Calculated properties

Q: What does DFT-PBEsol give for IrNi5 [C2/m] (remark: doubtful)?
A: The mean density of states in a window of roughly ±0.2 eV centred on EF is 1.566 states/eV per atom and the spin polarization near the Fermi level is -42.26 %.

Q: What does r2SCAN+rVV10 give for 1T-silicon ditelluride ([11-20] axis strained uniaxially by +3%)?
A: The mean density of states in a window of roughly ±0.2 eV centred on EF is 0.380 states/eV per atom and the mean Fermi velocity ⟨vF⟩ is 5.109 10⁵ m/s.

Q: What does OFR2 give for Ir2PtNiSi4 [Amm2] (on the lattice of Co2PtNiSi4)?
A: The mean density of states in a window of roughly ±0.2 eV centred on EF is 0.312 states/eV per atom.

Task: estimate the DFT-HSE06 result for Zr3Ta2AlC2 [P3m1].
Answer: mean density of states in a window of roughly ±0.2 eV centred on EF 0.511 states/eV per atom

Task: estimate the DFT-PBEsol result for Fe3Ge [Pm-3m] (+2% uniaxial strain along [001], other dimensions held).
Answer: mean density of states in a window of roughly ±0.2 eV centred on EF 0.782 states/eV per atom, mean Fermi velocity ⟨vF⟩ 2.404 10⁵ m/s, spin polarization near the Fermi level -64.45 %, maximum site-projected spin moment 2.153 μB, E_MAE (easy axis > 0) 0.031 meV atom⁻¹ and magnetocrystalline anisotropy energy per unit volume (positive values favor an easy axis) 0.428 MJ/m³
As measured, unstrained Fe3Ge (Pm-3m) has an ordered moment of 2.2 μB (for Fe, by magnetisation measurements).

Q: What does OFR2 give for 1T-platinum diselenide [P-3m1, #164]?
A: The mean density of states in a window of roughly ±0.2 eV centred on EF is 0.182 states/eV per atom and the mean Fermi velocity ⟨vF⟩ is 3.437 10⁵ m/s.

Task: estimate the rMS-RPBEl result for La3Ni4Ga2 [C2/m] (-0.8% biaxial strain in the (100) plane).
Answer: mean density of states in a window of roughly ±0.2 eV centred on EF 0.791 states/eV per atom

Q: What does DFT (LDA) give for TiAu4 [I4/m, #87] (+2% biaxial strain parallel to (001), zero out-of-plane strain) (remark: doubtful: the average over energy may be far from the value at the Fermi level itself, and can even change the other way)?
A: The mean density of states in a window of roughly ±0.2 eV centred on EF is 0.686 states/eV per atom.

Q: What does DFT-PBEsol give for DyLi2Pb [Fm-3m, #225] (remark: doubtful)?
A: The mean density of states in a window of roughly ±0.2 eV centred on EF is 1.957 states/eV per atom.

Task: estimate the DFT-PBEsol result for VCu8 [I4/mmm, #139] (uniaxial [001] strain of +4.5%, laterally clamped) (remark: not the ground state).
Answer: mean density of states in a window of roughly ±0.2 eV centred on EF 0.713 states/eV per atom, spin polarization near the Fermi level 39.75 %, maximum site-projected spin moment 1.793 μB and uniaxial stress σ (positive in tension) 7.777 GPa

Q: What does DFT-r2SCAN give for Zr2PdSi2 [Immm, #71] (remark: doubtful: the average over energy may be far from the value at the Fermi level itself, and can even change the other way)?
A: The mean density of states in a window of roughly ±0.2 eV centred on EF is 0.571 states/eV per atom.

Q: What does DFT-PBEsol give for L12 Ni3Fe [Pm-3m] (+4.5% biaxial strain in the (111) plane)?
A: The mean density of states in a window of roughly ±0.2 eV centred on EF is 0.752 states/eV per atom, the spin polarization near the Fermi level is -59.57 %, the maximum site-projected spin moment is 2.902 μB, the strain energy is 53.79 meV atom⁻¹ and the average in-plane stress (σxx + σyy)/2 (tensile > 0) is 16.25 GPa.
As measured, unstrained Ni3Fe (Pm-3m) has an ordered moment of 2.97 μB (for Fe, neutron diffraction).